tetragonal MoB
functional: GGA-PBE
remark: doubtful: it includes the strain energy of another functional's geometry
ΔH_f: -0.5 eV per atom
observed: formation enthalpy -103.9 kJ/mol (powder, 298 K)

Na3LiNb4O12 (space group C2)
functional: GGA-PBEsol
ΔH_f: -2.5 eV per atom